Simulation summary

Mn3PtNi2Sb3 in P3m1, neutral O interstitial, 36-atom cell; PBEsol; displacement d$_{max}$ of the most displaced host atom 0.402 Å
InAl$_{2}$N$_{3}$ in No. 156, substitutional Ga on the Al site (Ga$_{Al}$) (site 2 of 4), 1 in every 12 substituted; PBEsol; substitution energy E$_{sub}$ 1.71 eV
fcc Ni; PBE; total magnetic moment per atom 0.61 μB/atom [experiment: saturation moment per atom 0.6 μB (bulk value)]
CdGa$_{2}$S$_{4}$ in No. 40; LDA; directional harmonic mean hole mass ⟨1/m$_{h}$*⟩⁻¹ 0.510 m₀ [experiment: CdGa2S4 (I-4): hole mass 0.59 m_e (single crystal, 10 K, analysis of measured exciton spectra)]
LiLaIn6 in P4/mmm, neutral La-on-Li antisite, 32-atom cell, from the pure elements; r2SCAN; E$_{f}$ -1.29 eV
Al in No. 225; PBE (remark: doubtful); electronic density of states near the Fermi level (within about 0.4 eV) 0.420 states/eV per atom
zinc-blende InSb in No. 216; PBEsol; average volume per atom 34.7 A^3/atom [experiment: volume 33.85 Å³/atom (diffraction)]
IrNiGaBi in Pmn21, (100) surface, 3.9 Å film; PET-OMat-S (machine-learned potential); surface energy γ 0.70 J/m²
CuPt-ordered GaAlAs$_{2}$ (11$\bar{2}$0) surface, t$_{film}$ = 12.1 Å; PBE+D3; electron affinity χ 4.19 eV
Sn$_{2}$Si$_{3}$Ge$_{5}$ in No. 8; PET-OMat-S (machine-learned potential); Θ$_{D}$ (elastic) 329.2 K
Al6As5P in Cm, (010) surface, 6.0 Å film; PBE+D3; calculated bandgap 0.40 eV
LiBaP in No. 157, substitutional C on the P site (C$_{P}$) (next to 3 Ba and 6 Li), 1 in every 9 substituted; PBEsol; substitution energy E$_{sub}$ 5.22 eV